DFT results

DFT (r2SCAN) predicts that Na2LiScF6 [Fm-3m] has a volume of 12.4 Å^3/atom.
r²SCAN+rVV10 gives MgGeSn<sub>2</sub>N<sub>4</sub> [C2] a volume of 14.5 Å^3/atom.
Measurements on unstrained TiSb (P63/mmc) find a volume of 22.91 Å³/atom (diffraction). DFT-PBEsol predicts that NiAs-type titanium monoantimonide (uniaxially strained by +2% along [0001]) has a volume of 21.3 Å^3/atom.
DFT (r2SCAN) gives TiSiO<sub>4</sub> (titanium orthosilicate) [C2] a shortest Si–X distance (X in the first shell) of 1.615 Å and a first-shell Si bond distance (max.) of 1.617 Å.
DFT-PBE gives HfSi<sub>3</sub>O<sub>8</sub> [Fmm2] (at 3 GPa) a volume of 20.4 Å^3/atom.
r²SCAN+SOC gives TiMo2ReS8 [Pmm2] (remark: doubtful: it includes the strain energy of another functional's geometry) a formation energy from the elements of -0.89 eV atom⁻¹.
DFT-PBE gives Cs<sub>5</sub>SrCaP<sub>3</sub> [I-4m2] (remark: doubtful) an effective mass of electrons of 0.44 m_0.
HSE06@PBE gives Mg<sub>3</sub>Be<sub>3</sub>Zn<sub>2</sub>S<sub>8</sub> [C2/m] (at 8 GPa) a theoretical band gap of 1.97 eV.
DFT-PBEsol gives Na<sub>2</sub>TaNbO<sub>6</sub> [R3] (remark: doubtful) a reciprocal of the direction-averaged inverse hole effective mass of 3.361 m_0.
DFT-PBEsol predicts that HfTiSi<sub>2</sub>O<sub>8</sub> [Pmmm] has a formation energy from the elements of -2.92 eV atom⁻¹.
Experiment gives NiZn (Pm-3m) a volume of 12.30 Å³/atom (diffraction). SevenNet-0 (machine-learned potential) gives beta-NiZn [Pm-3m] a volume of 12.0 Å^3/atom.
DFT-PBE predicts that MnFePd<sub>2</sub> [I-4m2] (same cell size and shape as MnFeNi<sub>2</sub>) has a magnetic moment of 1.69 Bohr magnetons per atom.
r²SCAN+D3(BJ) predicts that TaMoSn<sub>2</sub>S<sub>8</sub> [Pmm2] has a formation energy from the elements of -0.56 eV atom⁻¹.
In the lab, unstrained Ba2ZrTiO6 (alloy, Pm-3m) shows a band gap of 3.3 eV (diffuse reflectance). DFT-PBEsol gives Ba<sub>2</sub>ZrTiO<sub>6</sub> [Fm-3m] (uniaxially strained by +1% along [001]) a theoretical band gap of 2.30 eV.
optB88-vdW predicts that GaAlP<sub>2</sub> [P3m1] (uniaxially strained by -1.5% along [11-20]) has an effective mass of electrons of 0.37 m_0.
DFT-PBEsol predicts that LaFeSi [P4/nmm] (uniaxially strained by +1% along [110]) has a theoretical band gap of 0.00 eV.
RPBE gives an isolated sheet of WTe<sub>2</sub> (tungsten ditelluride) an electron affinity of 3.60 eV.
SCAN gives Ta<sub>2</sub>VC<sub>3</sub> [C2/c] (remark: doubtful: it includes the strain energy of another functional's geometry) a formation energy from the elements of -0.57 eV atom⁻¹.
DFT (r2SCAN) gives ZrTiO4 [Cmmm] (-1% biaxial strain in the (001) plane) a reciprocal of the direction-averaged inverse hole effective mass of 1.927 m_0.
PET-MAD-S 1.6 (machine-learned potential) predicts that BaAu<sub>4</sub>Bi<sub>2</sub> [R-3m] (under biaxial strain of +1% in the (0001) plane) has a total energy per atom referenced to zero strain of 1.642 meV/atom and an average in-plane stress (tensile positive) of 0.992 GPa.
revPBE gives CSi<sub>3</sub> [P-4m2] a theoretical band gap of 0.00 eV.
DFT-PBEsol predicts that Al<sub>4</sub>P<sub>2</sub>AsSb [Pmm2] has a lowest optical phonon frequency at Γ (imaginary shown as negative) of 67.21 cm-1.
DFT (LDA) predicts that 3C-germanium carbide has a reciprocal of the direction-averaged inverse hole effective mass of 0.343 m_0.
DFT-PBE predicts that Cd3CS [Pmmm] has a crystal density of 6.117 g cm⁻³, a mean distance to the closest neighbouring atom of 2.366 Å, an a-axis length of 3.864 Å, a lattice parameter b of 4.207 Å, a c-axis length of 6.369 Å and an average distance from the S site to its 4 nearest neighbors of 2.660 Å.
PET-OMat-S (machine-learned potential) gives MgMnSSe [Pmm2] (remark: not the ground state) a B<sub>0</sub> of 51 GPa.
PBE+D3(BJ) predicts that VSn<sub>3</sub>S<sub>6</sub>Se<sub>2</sub> [P2/m] (under biaxial strain of -1.6% in the (001) plane) has a volume of 21.7 Å^3/atom.
DFT-PBEsol predicts that Cs<sub>3</sub>Rb [Fm-3m] (under biaxial strain of +2% in the (111) plane, other dimensions fixed) has an average DOS within approximately ±0.2 eV of the Fermi level of 1.078 states/eV per atom, an average electron speed at the Fermi level of 4.514 10⁵ m/s, a total energy per atom referenced to zero strain of 1.428 meV/atom and an average in-plane stress (tensile positive) of 0.105 GPa.
PET-OMAD-S (machine-learned potential) gives Ta2WC3 [C2/m] (-0.5% biaxial strain in the (001) plane) a total energy per atom referenced to zero strain of 0.891 meV/atom and an average in-plane stress (tensile positive) of -2.614 GPa.
DFT-PBEsol predicts that Y<sub>2</sub>Zr<sub>2</sub>O<sub>7</sub> (yttrium zirconate) [Fd-3m] (under biaxial strain of -1.6% in the (001) plane) has a volume of 12.6 Å^3/atom.
SCAN gives chalcopyrite cadmium germanium arsenide [I-42d] (under biaxial strain of +1.5% in the (001) plane) a total energy per atom referenced to zero strain of 1.866 meV/atom and an average in-plane stress (tensile positive) of 1.141 GPa.
Experiment gives ScPt (Pm-3m) a volume of 17.48 Å³/atom (diffraction). DFT-PBEsol gives CsCl-type ScPt a volume of 17.4 Å^3/atom.
SevenNet-l3i5 (machine-learned potential) predicts that Ti<sub>2</sub>NbWCo<sub>8</sub> [Pmm2] (under biaxial strain of -1% in the (010) plane) has a volume of 12.2 Å^3/atom.